Calculated properties

- Hf₄Zr₃Mn (space group Pmm2), under +3.38% shear between [001] and [010]: PBE net magnetic moment 0.4 μB per atom
- Fe₂PtNi (space group Cmmm), -2% biaxial strain parallel to (010): PBEsol longest distance from Fe to its first shell of neighbours 2.591 Å, strain normal to the (010) plane 1.898 %
- AgCuO (space group Cmme): PBE volume 16 Å³ per atom
- GeBiInS₄ (space group R3m): LDA volume 21 Å³ per atom
- AuGaSe₂ (space group P3̄m1): PET-OMat-S (machine-learned potential) volume 21 Å³ per atom
- germanium difluoride (GeF₂) (space group P4₂/mnm): HSE06@PBE calculated band gap 4.1 eV
- Pb₂SnSeTe₂ (space group Imm2), -1.6% biaxial strain parallel to (010): r²SCAN longest distance from Sn to its first shell of neighbours 3.197 Å, strain normal to the (010) plane 0.228 %
- InSc₂AlO₆ (space group R3), +1.5% (0001) biaxial strain, out-of-plane dimension fixed: HSE06 calculated smallest direct gap 5.250 eV
- YBiSbO4Br (space group I4/mmm), +0.75% biaxial strain in the (001) plane: PBEsol (remark: without LO-TO splitting) highest zone-center phonon frequency 552 cm⁻¹
- Cd₂HgZn₃Te₆ (space group P3m1), P3m1 configuration, 40% heteroatomic pairs: PBEsol lattice constant a 4.432 Å, lattice constant c 21.97 Å, density 6.164 g/cm³, mean distance to the nearest neighbour 2.700 Å
- cobalt ferrite (CoFe₂O₄) (space group Fd3̄m), -3% (001) biaxial strain, out-of-plane dimension fixed: PBE density of states within about 0.4 eV of the Fermi level 0.729 states/eV per atom, spin polarisation near the Fermi level -92.53 %, largest spin moment on one atom 2.201 μB
- BaNi₂AsSb (space group I4mm), +4.5% axial strain along [001] at fixed cross-section: PBEsol mean distance to the nearest neighbour 2.612 Å, shortest distance from Ni to its first shell of neighbours 2.349 Å, longest distance from Ni to its first shell of neighbours 2.509 Å
- MoBiBr (space group P6̄m2): revPBE density of states within about 0.2 eV of the Fermi level 1.090 states/eV per atom
- germanium selenide (GeSe), sheet, uniaxially strained by +2.4% along a shortest lattice vector, transverse dimensions unchanged: WC electron affinity 3.6 eV
- PbBi₅ (space group P6̄2m), at 4.5 gigapascals: PBE (remark: doubtful) density of states within about 0.2 eV of the Fermi level 0.527 states/eV per atom
- nickel gallium sulfide (NiGa₂S₄) (space group C2/m), +1% [010] uniaxial strain: rev-vdW-DF2 volume 20 Å³ per atom
- CuAg₃O₂ (space group R3̄m): HSE06 calculated smallest direct gap 1.252 eV
- SnSiGeO₆ (space group P1), -3% biaxial strain parallel to (001): r²SCAN energy relative to the unstrained cell 5.143 meV/atom, mean in-plane stress, positive in tension -2.013 GPa
- Li3Ag2F5 (space group Immm), -0.8% biaxial strain in the (001) plane: PBEsol hole mass (harmonic mean over directions) 2.057 m_e, energy relative to the unstrained cell 0.449 meV/atom, mean in-plane stress, positive in tension -0.856 GPa
- δ-vanadium nitride: PBE volume 9 Å³ per atom [lab value: volume = 8.79 Å³/atom (diffraction)]
- MnPBr (space group Pca2₁), (001)-layered antiferromagnetic order: r²SCAN net magnetic moment 0.0 μB per atom
- Na₄VTeO₆ (space group P1̄): PBE+U largest spin moment on one atom 2.530 μB
- tetragonal perovskite potassium niobate: GW (G0W0@PBE) calculated band gap 2.8 eV
- Hf₃GeO₈ (space group P4̄m2), fixed Hf₃ZrO₈ cell: PBEsol (remark: doubtful) mean electronic relative permittivity 5.976, long-wavelength refractive index (mean over directions) 2.445